compound & space group & case & theory & remark & highest phonon wavenumber at q = 0 (without LO–TO splitting) [1/cm] & experimental value \\
\hline
Cd$_2$GeSiAs$_4$ & I$\bar{4}$ & at 1.5 gigapascals & r²SCAN & without LO-TO splitting & 387 & - \\
cesium copper carbide (CsCuC$_2$) & P4$_2$/mmc & - & PBEsol & without LO-TO splitting & 1953 & highest zone-centre phonon 1945 cm⁻¹ (powder, Raman) \\
intermetallic Pd$_5$Tl & Cmmm & - & HSE06 & without LO-TO splitting & 189 & - \\
intermetallic ScNi$_4$Cu & F$\bar{4}$3m & - & LDA & without LO-TO splitting & 428 & - \\
intermetallic VNb & P4/nmm & - & MACE-MPA-0 (machine-learned potential) & without LO-TO splitting & 236 & - \\
rubidium magnesium indium chloride (RbMgInCl$_6$) & P312 & constrained to the RbMgBiCl$_6$ lattice & PBEsol & without LO-TO splitting & 274 & - \\
intermetallic Ti$_2$VAu & P4$_2$/mmc & - & HISS & without LO-TO splitting & 375 & - \\
LaTeCl & Pnma & - & r²SCAN & without LO-TO splitting & 198 & - \\
intermetallic Ti$_4$RhCu & Cmmm & - & r²SCAN & without LO-TO splitting & 321 & - \\
Na$_2$SnTeO$_6$ & R3 & -1% uniaxial deformation along [0001] & r²SCAN & without LO-TO splitting & 679 & - \\
zinc-blende GaSb & - & +2.25% shear, axes [110] and [001] & vdW-DF-C09 & without LO-TO splitting & 225 & unstrained GaSb (zinc blende, F-43m): highest zone-centre phonon 225.6 cm⁻¹ (Raman scattering) \\
Cu$_2$ZnSiS$_4$ & Pc & - & PET-OMat-S (machine-learned potential) & without LO-TO splitting & 490 & - \\
YBS3 & C2/m & - & PET-OMAD-S (machine-learned potential) & without LO-TO splitting & 689 & - \\
intermetallic InZrCu$_4$ & F$\bar{4}$3m & - & r²SCAN & without LO-TO splitting & 300 & - \\
Y$_3$AsTe$_2$ & P$\bar{3}$m1 & - & PBEsol & without LO-TO splitting & 212 & - \\
Zn$_2$SSe & P3m1 & +0.5% (0001) biaxial strain & PBEsol & without LO-TO splitting & 300 & - \\